First-principles data

compound; symmetry; system; theory; remark; volume [Å³/atom]; observed
HfTiNbN3; I4mm; at 1.5 GPa; OFR2; -; 10.6; -
Hf4CN3; Pmmm; -; r2SCAN; -; 11.7; -
BaSr2CaTe4; Cmmm; -; PBEsol+D3(BJ)-ATM; -; 34.6; -
Ti3Au; P4/mmm; -; EAM (force field); doubtful: it relaxed to a cell whose proportions differ from the given one's by over 8%; 18.0; Ti3Au (Pm-3m): volume = 17.83 Å³/atom (diffraction)
SrSeO4; I41/a; -0.75% biaxial strain in the (001) plane; LDA; -; 13.1; unstrained SrSeO4 (P21/c): volume = 14.52 Å³/atom (diffraction)
Zn2SSe; P63mc; -; Stillinger-Weber (force field); -; 21.4; -
CaAsO2Cl; P21/m; -; PBEsol; -; 17.5; -
LiCuSc2Se4; I-42m; -; sX-LDA; -; 24.4; -
Sr2SiS4; Ama2; -; r2SCAN; -; 25.4; -
PbSi5; C2/m; -1.2% biaxial strain in the (001) plane; HSE06; -; 22.4; -
SrC2; P42/mnm; -; rVV10; -; 20.5; SrC2 (I4/mmm): volume = 19.09 Å³/atom (diffraction)
AlBiSe; P21/m; -; r²SCAN+D3(BJ); -; 29.9; -
SiSn; P-6m2; under biaxial strain of -2% in the (0001) plane; GFN1-xTB (tight binding); -; 26.6; -
InGa2SbAs2; Cm; -; PBEsol; -; 26.4; -
Al3Ni2; Immm; -2% biaxial strain in the (100) plane; HSE06; doubtful: it relaxed to a cell whose proportions differ from the given one's by over 8%; 13.1; -
ZrSn2Ga; I4/mmm; -; HSEsol; -; 20.8; -